{"formula": "tetragonal Co1 Ru4 Ta2 Ti3(1 1 0) surface", "sg": "P4mm", "case": "8.6-Å-thick slab", "xc": "DFT (PBEsol)", "work function [eV]": 4.59}
{"formula": "VNbO4", "sg": "Pmma", "xc": "WC", "calculated widest gap near the Fermi level [eV]": 1.914, "calculated gap between filled and empty levels [eV]": 0.000}
{"formula": "orthorhombic Au3 Zr1", "sg": "Pmmn", "xc": "DFT (r2SCAN)", "lattice constant a [Å]": 4.842, "lattice constant b [Å]": 6.130, "lattice constant c [Å]": 4.922, "expt.": "a = 4.802 Å (polycrystal, X-ray Rietveld refinement, on the paper's own axes)"}
{"formula": "monoclinic Ge7 S2 Se3 Te2", "sg": "Cm", "case": "neutral sulfur vacancy (site 2 of 2), relative to the pure elements, supercell of 42 atoms", "xc": "DFT (r2SCAN)", "formation energy [eV]": 1.77}
{"formula": "tetragonal Mn2 Nb1 Zr1(1 1 0) surface", "sg": "P4/mmm", "case": "4.3-Å-thick slab", "xc": "PBEsol+DMFT", "largest lasting moment of a d shell in the paramagnet [μB]": 1.327, "largest instantaneous moment of a d shell [μB]": 2.377, "mass enhancement of the quasiparticles": 2.305}
{"formula": "MgO8Cl2", "sg": "P21/c", "case": "neutral O vacancy (site 1 of 4), 44-atom cell, from the pure elements", "xc": "MS0", "remark": "doubtful: it includes the strain energy of another functional's geometry", "formation energy [eV]": 0.55}
{"formula": "Hf2TiC3", "sg": "P-3m1", "case": "P substituting for C (site 3 of 4), 1 in 24", "xc": "MS-PBEl", "remark": "doubtful: it includes the strain energy of another functional's geometry", "substitution energy [eV]": 0.94}
{"formula": "orthorhombic B4 Fe1", "sg": "Pnnm", "case": "nickel at the iron position, 1 out of 8", "xc": "r2SCAN+rVV10", "density of states within about 0.4 eV of the Fermi level [states/eV per atom]": 0.313}
{"formula": "monoclinic Ag1 Au3 La4", "sg": "Pm", "case": "hafnium at the lanthanum position (site 4 of 4), 1 out of 16", "xc": "MS-B86bl", "remark": "doubtful: it includes the strain energy of another functional's geometry", "substitution energy [eV]": 1.24}
{"formula": "monoclinic ordered Hf0.25Zr0.25Ti0.5Se2", "sg": "C2/m", "case": "free-standing 2D crystal, 2 monolayers", "xc": "HSE06+D3(BJ)", "calculated band gap [eV]": 0.51}
{"formula": "cubic In1 La1 Mg1 Sr1", "sg": "F-43m", "xc": "DFT (PBEsol)", "lowest optical phonon at the zone centre (negative if imaginary) [cm⁻¹]": 90.31}
{"formula": "stannite Cu2ZnSiTe4", "case": "rhenium at the copper position, 1 out of 10", "xc": "vdW-DF", "remark": "doubtful: the moment doesn't fit the electron count, so bands are partly filled on this k-mesh", "calculated gap between filled and empty levels [eV]": 0.000}
{"formula": "tetragonal ordered Hf0.5Zr0.5NbSi", "sg": "I4mm", "case": "aluminum at the silicon position (next to 4 Hf, 4 Nb and 1 Zr), 1 out of 10", "xc": "v2-sregTM", "density of states within about 0.4 eV of the Fermi level [states/eV per atom]": 0.536}
{"formula": "tetragonal P2 Pd1 Rh1 Sr1(1 0 0) surface", "sg": "I-4m2", "case": "8.3-Å-thick slab", "xc": "hybrid DFT (HSE06)", "density of states within about 0.2 eV of the Fermi level [states/eV per atom]": 0.331}
{"formula": "KNaZnO2", "sg": "C2/c", "case": "(001) surface, 8.9 Å film", "xc": "r2SCAN+D4", "electron affinity [eV]": 1.62}
{"formula": "Sc4Rh7Ge6", "sg": "Im-3m", "case": "Nb substituting for Sc, 1 in 8", "xc": "DFT (PBEsol)", "density of states within about 0.4 eV of the Fermi level [states/eV per atom]": 0.441}
{"formula": "orthorhombic Eu1 H2(0 0 1) surface", "sg": "Pnma", "case": "6.9-Å-thick slab", "xc": "MACE-MPA-0+D3(BJ) (machine-learned potential)", "surface energy [J/m²]": 0.93}
{"formula": "tetragonal Al1 N1 Ni1 Sc1(1 0 0) surface", "sg": "P4/nmm", "case": "5.0-Å-thick slab", "xc": "DFT (PBEsol)", "work function [eV]": 3.73}
{"formula": "tetragonal As2 Hf1 Mg1 Pt2", "sg": "I-42d", "xc": "mBEEF", "density of states within about 0.4 eV of the Fermi level [states/eV per atom]": 0.096}
{"formula": "monoclinic Al6 Cu1 Ti7", "sg": "P2/m", "case": "neutral titanium vacancy (site 2 of 4), relative to the pure elements, supercell of 28 atoms", "xc": "SevenNet-l3i5 (machine-learned potential)", "formation energy [eV]": 1.75}
{"formula": "tetragonal Ba2 Ir1 O4", "sg": "P4/mmm", "case": "nitrogen at the oxygen position, 1 out of 16", "xc": "HISS", "remark": "not the ground state", "calculated widest gap near the Fermi level [eV]": 2.634, "calculated gap between filled and empty levels [eV]": 2.634, "net spin moment of the cell [μB]": 9, "largest spin moment on one atom [μB]": 1.496, "expt.": "Ba2 Ir1 O4 (I4/mmm): band gap 0.11 eV (film, 295 K, optical absorption edge)"}
{"formula": "orthorhombic O2 W1", "sg": "Fddd", "xc": "rev-vdW-DF2", "density of states within about 0.4 eV of the Fermi level [states/eV per atom]": 0.294}
{"formula": "rhombohedral V3 W1 Zr2", "sg": "R-3m", "case": "neutral vanadium vacancy, relative to the pure elements, supercell of 24 atoms", "xc": "r2SCAN-L", "remark": "doubtful: it includes the strain energy of another functional's geometry", "formation energy [eV]": 2.55}
{"formula": "monoclinic Mo6 Nb2 W1(1 1 0) surface", "sg": "C2/m", "case": "8.4-Å-thick slab", "xc": "r2SCAN+SOC", "remark": "doubtful: it includes the strain energy of another functional's geometry", "surface energy [J/m²]": 3.30}